Computed values

compound	space group	case	method	remark	result	measured
tetragonal thallium copper oxide TlCu3O4	#123	(001)-oriented surface	r²SCAN+U+rVV10	-	surface energy γ 0.29 J m⁻²	-
monticellite (calcium magnesium orthosilicate)	#62	-	r²SCAN	-	theoretical bandgap 5.46 eV	-
monoclinic indium tungsten oxide In2W2O7	#14	-	r²SCAN	-	atomic volume 15.4 Å^3/atom	-
rhombohedral sodium tin arsenide NaSn2As2	#166	-	DFT-LDA	-	theoretical bandgap 0.00 eV	band gap 0 eV (metallic, no gap)
tetragonal hafnium zirconium silicide HfZrSi	#127	-	r²SCAN	-	density 8.70 g/cm^3; E_hull (compound itself excluded from the hull) 3 meV/atom; cohesive energy E_c 6.38 eV/atom; DOS(E_F) 0.43 per eV per atom	-
cubic PaPtSn intermetallic	#216	-	r²SCAN	-	density 12.15 g/cm^3; E_hull (compound itself excluded from the hull) -8 meV/atom; cohesive energy E_c 5.97 eV/atom; DOS(E_F) 0.36 per eV per atom	-
cubic barium neodymium iron oxide Ba2NdFeO6	#225	(100)-oriented surface	r²SCAN+U	may be polar	surface energy γ 0.95 J m⁻²	-
orthorhombic In2MgSb2Te	#36	-	r²SCAN+rVV10	-	formation enthalpy -0.40 eV/atom	-
monoclinic potassium yttrium hydride K3YH6	#14	-	r²SCAN+U, at the ground state's structure	-	estimated E_C − E_5d(Ce³⁺) 0.87 eV	-
Ge3Si5B20	P1	-	r²SCAN	-	density 3.18 g/cm^3; E_hull (compound itself excluded from the hull) 34 meV/atom; cohesive energy E_c 5.65 eV/atom	-
monoclinic zirconium nitride Zr4N3	#12	-	r²SCAN	-	formation enthalpy -1.71 eV/atom	-
matlockite-type bismuth oxyiodide	-	-	r²SCAN+rVV10	-	compression modulus 37 GPa	-
triclinic AlBr4I2Y	#2	-	r²SCAN+D4	-	compression modulus 8 GPa	-
rhombohedral BHf2N	#166	-	r²SCAN	-	formation enthalpy -1.37 eV/atom	-
tetragonal niobium oxytribromide (NbOBr3)	#113	-	r²SCAN+rVV10	-	formation enthalpy -1.57 eV/atom	NbOBr3 (phase not stated): formation enthalpy -178.6 kcal/mol (298 K)
Si2SeS3	C2	-	r²SCAN	-	modulus of rigidity (G) 13 GPa; modulus of elasticity in tension 31 GPa	-
rhombohedral Mg2Cu3Ga intermetallic	#166	(11-20)-oriented surface	r²SCAN	-	surface energy γ 1.45 J m⁻²	-
hexagonal CGeMo2	#194	-	r²SCAN	-	atomic volume 13.3 Å^3/atom	-
corundum-type Mg4O9Ta2	#165	-	HSE	-	atomic volume 10.8 Å^3/atom	volume 10.82 Å³/atom (diffraction)
hexagonal cesium gadolinium oxide CsGdO2	#194	-	r²SCAN+rVV10	-	density 7.12 g/cm^3; E_hull (compound itself excluded from the hull) -72 meV/atom; cohesive energy E_c 5.58 eV/atom	-
orthorhombic N2Te3Y4	#58	-	r²SCANh	-	formation enthalpy -1.78 eV/atom	-
rhombohedral hafnium zirconium nitride Hf12ZrN7	#148	-	r²SCAN	-	formation enthalpy -1.33 eV/atom	-
Gd2MgZrO6	P21/c	-	r²SCAN, with HSE06's ε∞	-	frequency of the highest optical mode at the Γ point (LO–TO splitting included) 682 cm^-1	-
tetragonal sodium thorium osmium silicide Na2ThOs4Si4	#139	-	r²SCAN	-	atomic volume 18.5 Å^3/atom	-